Calculated properties

## AgAlTe2 [P-4m2]
r2SCAN meta-GGA results
high-frequency dielectric constant ε∞ (r2SCAN): 7.58

## scheelite-type LiLuF4
r2SCAN meta-GGA results
high-frequency dielectric constant ε∞ (r2SCAN): 2.28

## Sr2AlSbO6 [I4/m]
r2SCAN meta-GGA results
high-frequency dielectric constant ε∞ (r2SCAN): 3.64

## BaSnS2 [Cc]
r2SCAN meta-GGA results
high-frequency dielectric constant ε∞ (r2SCAN): 6.36

## alpha-V2O5 [Pmmn]
r2SCAN meta-GGA results
high-frequency dielectric constant ε∞ (r2SCAN): 5.26
experiment: electronic permittivity 4

## LaCd2SbO6 [R3]
r2SCAN meta-GGA results
high-frequency dielectric constant ε∞ (r2SCAN): 4.24

## Li3H2F [P-3m1]
r2SCAN meta-GGA results
high-frequency dielectric constant ε∞ (r2SCAN): 2.97

## CsI2Br [R3m]
r2SCAN meta-GGA results
high-frequency dielectric constant ε∞ (r2SCAN): 4.00

## BeF2 [I-43m]
r2SCAN meta-GGA results
high-frequency dielectric constant ε∞ (r2SCAN): 1.54

## KBr3 [Pbca]
r2SCAN meta-GGA results
high-frequency dielectric constant ε∞ (r2SCAN): 3.49

## gamma-GaSe [R3m]
r2SCAN meta-GGA results
high-frequency dielectric constant ε∞ (r2SCAN): 6.79
experiment: GaSe (phase not stated): electronic permittivity 7.443 (high frequency)

## Rb2CaSnO4 [P21/m]
r2SCAN meta-GGA results
high-frequency dielectric constant ε∞ (r2SCAN): 2.91

## LiRaF3 [Pm-3m]
r2SCAN meta-GGA results
high-frequency dielectric constant ε∞ (r2SCAN): 2.55

## InSe [R-3m]
r2SCAN meta-GGA results
high-frequency dielectric constant ε∞ (r2SCAN): 7.14
experiment: InSe (layered, R3m): electronic permittivity 7 (along c, reflectivity)

## BaSrTi2O6 [R3m]
r2SCAN meta-GGA results
high-frequency dielectric constant ε∞ (r2SCAN): 5.50
experiment: Ba0.5Sr0.5TiO3 (alloy, Pm-3m): electronic permittivity 5.48 (298 K, square of refractive index, film deposited at 50% OMR, refractive index squared)

## KSn2Se4 [Cm]
r2SCAN meta-GGA results
high-frequency dielectric constant ε∞ (r2SCAN): 5.74

## LaGeTaO6 [P312]
r2SCAN meta-GGA results
high-frequency dielectric constant ε∞ (r2SCAN): 4.05

## Ba2ZnSb2 [Ibam]
r2SCAN meta-GGA results
high-frequency dielectric constant ε∞ (r2SCAN): 10.16

## KCl3 [Pnma]
r2SCAN meta-GGA results
high-frequency dielectric constant ε∞ (r2SCAN): 3.21

## cubic Na3PSe4 [I-43m]
r2SCAN meta-GGA results
high-frequency dielectric constant ε∞ (r2SCAN): 4.82

## Ba2ScHO3 [I4mm]
r2SCAN meta-GGA results
high-frequency dielectric constant ε∞ (r2SCAN): 4.08

## Rb3MoO3F3 [R3]
r2SCAN meta-GGA results
high-frequency dielectric constant ε∞ (r2SCAN): 2.45

## CsBiMo2O8 [P-3m1]
r2SCAN meta-GGA results
high-frequency dielectric constant ε∞ (r2SCAN): 3.24

## RbI2Br [Pnma]
r2SCAN meta-GGA results
high-frequency dielectric constant ε∞ (r2SCAN): 4.36

## SiSeS [I212121]
r2SCAN meta-GGA results
high-frequency dielectric constant ε∞ (r2SCAN): 5.47

## Rb2SiP2 [Ibam]
r2SCAN meta-GGA results
high-frequency dielectric constant ε∞ (r2SCAN): 4.98

## K3Nb(O2)4 [I-42m]
r2SCAN meta-GGA results
high-frequency dielectric constant ε∞ (r2SCAN): 2.71

## CaBeC [Pnma]
r2SCAN meta-GGA results
high-frequency dielectric constant ε∞ (r2SCAN): 9.73

## Si3P2 [P3m1]
r2SCAN meta-GGA results
high-frequency dielectric constant ε∞ (r2SCAN): 8.72

## BaAg2SiS4 [I222]
r2SCAN meta-GGA results
high-frequency dielectric constant ε∞ (r2SCAN): 5.75

## Ba2BiInS5 [Cmc21]
r2SCAN meta-GGA results
high-frequency dielectric constant ε∞ (r2SCAN): 6.27

## Na7(HPO4)2(PO4) [Pmn21]
r2SCAN meta-GGA results
high-frequency dielectric constant ε∞ (r2SCAN): 2.13